formula  symmetry  case  theory  remark  result  observed
Zn₂MgWO₆  P2₁/c  -  SevenNet-l3i5 (machine-learned potential)  -  Debye characteristic temperature from elastic data 469.5 K  -
HfCuZn  P6̄2m  -  v2-sregTM  -  electronic density of states near the Fermi level (within about 0.2 eV) 0.628 states/eV per atom  -
Cu₄AlInS₆  Cm  uniaxially strained by +1% along [001]  HISS  -  electronic density of states near the Fermi level (within about 0.4 eV) 0.375 states/eV per atom; strain energy 0.425 meV/atom; applied uniaxial stress (σ > 0 for tension) 0.780 GPa  -
HoSe  I4/mmm  uniaxially strained by +2% along [100]  GAM  -  electronic density of states near the Fermi level (within about 0.4 eV) 3.707 states/eV per atom; largest local magnetic moment (spin contribution) 3.095 μ_B  -
La₆BiSbO₆  Cm  -  HSE06  -  computed E_gap 1.16 eV  -
C₂₈F₁₄S₂  P1̄  -  HSE06+D3  -  mean atomic volume 12.6 Å^3/atom  -
ZrNbNi12Sb2  I4/mmm  -  PET-OMat-S (machine-learned potential)  -  mean atomic volume 12.8 Å^3/atom  -
SbGaCl6  R-3  -  HSE06  doubtful: it includes the strain energy of another functional's geometry  ΔH_f -0.90 eV atom⁻¹  -
CrPt₂Cu  P4/mmm  -  r2SCAN  -  polycrystalline shear wave velocity 2.555 km s⁻¹; Debye characteristic temperature from elastic data 353.6 K  -
Mn₂IrRh₂PtAl₂  P4̄m2  P4̄m2 configuration, 33% heteroatomic pairs  SevenNet-l3i5 (machine-learned potential)  -  mean atomic volume 14.1 Å^3/atom  -
Ir₃Rh₃Pt₂Al₈  Fmm2  Fmm2 configuration, 43% heteroatomic pairs  MS1  doubtful: it includes the strain energy of another functional's geometry  ΔH_f -1.09 eV atom⁻¹  -
Ba₂AlNbO₆  Fm3̄m  -  HSE06  doubtful  hole effective mass m_h* harmonically averaged over directions 1.179 m_e  -
Pb2Zr3O8  C2/m  -  r2SCAN  -  computed E_gap 3.60 eV  -
gamma-glycine (C2H5NO2)  P31  at 4 GPa  r²SCAN+D3(BJ)  -  computed direct gap E_g,dir 5.493 eV  C2H5NO2 (P31) at ambient pressure: optical gap = 4.86 eV (UV-vis transmission)
CdZn₃SeTe₃  Amm2  -  PET-OMat-S (machine-learned potential)  without LO-TO splitting  highest phonon wavenumber at q = 0 (without LO–TO splitting) 167 1/cm  -
A7 P  -  -1% isotropic strain within the (0001) plane  r²SCAN+D3(BJ)  -  reflectance (589 nm) 60.43 %; optical constant n at 589 nm 4.634; extinction coefficient at 589 nm 3.886; optical constant n at 193 nm 1.462; extinction coefficient at 193 nm 3.346  unstrained P (yellow, I-43m): refractive index = 2.1168